Ba₂H₃Cl (space group P3̄m1, trigonal) by DFT-PBEsol => static dielectric constant 11.0
NaSr₂AcSe₄ (space group P2/m, monoclinic) by DFT-r2SCAN => average electron effective mass 0.46 m_0
Ba₂SrO₃ (space group Cmcm, orthorhombic), 1.5 GPa by DFT-HSE06 => calculated direct band gap 4.067 eV
TiVInC (space group P63mc) by TM => volume per atom 13.9 Å^3/atom
Hf₄CoSi (space group I422, tetragonal), using the Ta₄CoSi cell parameters by DFT-PBEsol => average DOS within approximately ±0.2 eV of the Fermi level 0.811 states/eV per atom, free-carrier plasma energy averaged over all directions 2.682 eV, intraband plasma energy for polarisation parallel to the basal plane 2.096 eV, ħω_p,c 3.577 eV, orientation-averaged ρλ product 18.01 10⁻¹⁶ Ω m², in-plane ρ_0 × λ (⊥ c) 26.62 10⁻¹⁶ Ω m²
CuSe₂O₅ (space group C2/c, monoclinic) by HSE06+D3(BJ) (remark: not the ground state) => formation energy from the elements -0.72 eV per atom
AsSe₂S₃F (space group P1, triclinic) by r2SCAN+D3(BJ) => formation energy from the elements -0.40 eV per atom
Cu2SnS3 (space group Cc) by DFT-HSE06 => calculated direct band gap 0.787 eV
HfZrGe₂O₈ (space group I4̄m2, tetragonal) by DFT-PBEsol => formation energy from the elements -2.63 eV per atom
Na2Li2SrP2 (space group R-3m) by PET-MAD-S 1.6 (machine-learned potential) => C44 27.98 GPa, Poisson's ratio from the Hill-averaged bulk and shear moduli 0.169, longitudinal wave speed c_L in a polycrystal 5.711 km/s, shear sound speed (polycrystalline) 3.604 km/s, θ_D from elastic constants 428.6 K
CuNiGaAl (space group P4mm) by DFT (LDA) => formation energy from the elements -0.36 eV per atom
Ga₃As₂Sb (space group P6₃mc, hexagonal) by DFT-PBEsol => lowest zone-centre optic mode frequency (negative when imaginary) 31.07 1/cm, mean phonon thermal conductivity κ_ph at a temperature of 300 K 17.41 W/(m K), phonon thermal conductivity perpendicular to the c-axis at 300 K 19.89 W/(m K), lattice contribution to the c-axis thermal conductivity at 300 K 12.46 W/(m K), directionally averaged lattice thermal conductivity at 300 K without isotope scattering 17.73 W/(m K)
Rb₂KInI₄ (space group P2/m, monoclinic) by SCAN => calculated bandgap 3.31 eV
CdZn₃Se₄ (space group R3m, rhombohedral), 3 GPa by Stillinger-Weber (force field) (remark: without LO-TO splitting) => highest phonon wavenumber at q = 0 (without LO–TO splitting) 343 1/cm
CdZnSnO₄ (space group Imma, orthorhombic) by DFT-PBEsol => bulk elastic modulus 139 GPa
Cd₃Zn₅S₅Se₃ (space group P3m1, trigonal) by DFT-r2SCAN => volume per atom 22.9 Å^3/atom
TaW₂VP₄ (space group P6̄m2, hexagonal) by DFT-PBEsol (remark: doubtful) => phonon-limited resistivity along the c axis at 300 K 14.78 uOhm cm
Sc3Ir2Tl (space group P4/mmm) by r2SCAN+SOC => volume per atom 18.8 Å^3/atom
AgCd₂InSe₄ (space group Cm, monoclinic) by PET-OMat-S (machine-learned potential) => bulk elastic modulus 42 GPa
B2 FeSi by N12-SX => volume per atom 10.0 Å^3/atom
FePtNi (space group I4mm, tetragonal), biaxially strained by +1.6% in the (110) plane by SCAN => average DOS within approximately ±0.2 eV of the Fermi level 0.683 states/eV per atom, mean Fermi velocity ⟨v_F⟩ 4.708 10⁵ m/s, spin polarization near the Fermi level -52.84 %, largest on-site spin moment 3.173 Bohr magnetons
CaIr₂B₂ (space group Fddd, orthorhombic), using the SrIr₂B₂ cell parameters by DFT-r2SCAN => dimensionless electron–phonon coupling λ_el-ph 0.192, electronic mean free path ℓ at 300 K 13.05 nm
HfSeTe (space group P3m1), +2% biaxial strain in the (0001) plane by DFT (LDA) => average DOS within approximately ±0.2 eV of the Fermi level 0.225 states/eV per atom, mean Fermi velocity ⟨v_F⟩ 3.831 10⁵ m/s, half-trace of the in-plane stress tensor (compression negative) 1.978 GPa
Ir₂NiGa (space group P4/mmm, tetragonal) by DFT-HSE06 => lowest zone-centre optic mode frequency (negative when imaginary) 86.72 1/cm
IrAg₂CuAl₄ (space group P3m1, trigonal), -0.8% [112̄0] uniaxial strain by DFT-PBEsol (remark: without LO-TO splitting) => highest phonon wavenumber at q = 0 (without LO–TO splitting) 384 1/cm
Ca₁₀CuAg (space group I4/mmm, tetragonal) by rev-vdW-DF2 => calculated bandgap 0.00 eV
WAs₂ (space group C2/m, monoclinic), biaxially strained by -0.5% in the (001) plane by SCAN => average DOS within approximately ±0.2 eV of the Fermi level 0.321 states/eV per atom
MoS2 (space group P-6m2) by vdW-DF3-opt2 => volume per atom 19.4 Å^3/atom; vs measured: MoS2 (R3m): volume 17.68 Å³/atom (diffraction)
Sn₂BiSbTe₅ (space group R3m, rhombohedral) by r2SCAN+rVV10 => length of lattice vector a 4.363 Å, c lattice constant 55.01 Å, crystal density 6.625 g/cm³, mean distance to the closest neighbouring atom 3.032 Å
Au₃Ag₂ (space group I4/mmm, tetragonal) by DFT-r2SCAN => length of lattice vector a 2.880 Å, c lattice constant 20.97 Å, crystal density 15.40 g/cm³, mean distance to the closest neighbouring atom 2.880 Å
TlCdRhCl₆ (space group P312, trigonal), biaxially strained by -1% in the (101̄0) plane by DFT-r2SCAN => calculated direct band gap 2.086 eV
Pb₂SeTe (space group Pmm2, orthorhombic) by DFT-PBEsol (remark: without LO-TO splitting) => highest phonon wavenumber at q = 0 (without LO–TO splitting) 87 1/cm